Computed values

We ran DFT (r2SCAN) on trigonal MgCd7O8 (space group P3m1) (T/K = 300) and found that its frequency at 50% cumulative lattice thermal conductivity for 100 nm grains is 59 cm⁻¹ and its frequency at 90% cumulative lattice thermal conductivity for 100 nm grains is 105 cm⁻¹.
When orthorhombic Co5B16 (space group Pmma) (T/K = 600) is calculated with DFT (r2SCAN), the frequency below which phonons contribute 50% of κ_L is 118 cm⁻¹ and the frequency below which phonons contribute 90% of κ_L is 432 cm⁻¹.
When monoclinic iron(II) iodide (space group C2/m) is calculated with r²SCAN+U+rVV10, the vibrational free energy at 50 K is 17 meV per atom, the vibrational free energy at 100 K is 9 meV per atom, the vibrational free energy at 200 K is -21 meV per atom, the vibrational free energy at 298 K is -64 meV per atom, the vibrational free energy at 600 K is -238 meV per atom and the vibrational free energy at 1000 K is -529 meV per atom.
We ran DFT (r2SCAN) on tetragonal tungsten disilicide (space group I4/mmm) and found that its resistivity ρ_a at T = 300 K is 12 μΩ·cm and its electrical resistivity along the c axis at 300 K is 8.2 μΩ·cm. Experiment gives WSi2 (I4/mmm) a resistivity of 14.3 μΩ cm (alpha, tetragonal MoSi2-type, single crystal, in the basal plane, 300 K, four-probe resistivity) and a resistivity of 12.9 μΩ cm (single crystal, along c, 293 K).
We ran DFT (PBEsol) on Gd3NbO7 (space group C2221) and found that its optical dielectric constant is 5.17, its ionic dielectric constant ε_ion is 25.3, its refractive index is 2.27, its double refraction is 0.055, its below-bandgap Fresnel reflectance is 0.151 and its electronic polarisability is 20.6 Å³ per formula unit.
We ran DFT (r2SCAN) on cubic K2Pb2O3 (space group I2_13) and found that its average energy of the polar longitudinal-optic modes is 49 meV.
We ran DFT (r2SCAN) on tetragonal CdZn4O5 (space group I-4m2) (T/K = 300) and found that its median group speed of heat-carrying modes in the direction of best heat conduction is 1.8 km s⁻¹ and its τ_median of heat carriers along the axis of largest κ is 14 ps.
We ran r²SCAN+SOC on tetragonal MgHg2CdSe4 (space group I-42m) (remark: The undoped crystal's own electrons and holes change the coefficient by 10 μV/K or more up to 10¹⁸ per cm³ at 600 K and up to 10¹⁹ at 900 K, and the second set's often at heavier doping and lower temperature too. Those values, of which some even have their sign reversed, hang on the gap, and on giving electrons and holes the same relaxation time. r2SCAN usually makes a gap too narrow. HSE06 gives these bands a gap of 1.03 eV) and found that its S_undoped(600 K) is -396 μV K⁻¹ and its S_undoped(900 K) is -257 μV K⁻¹.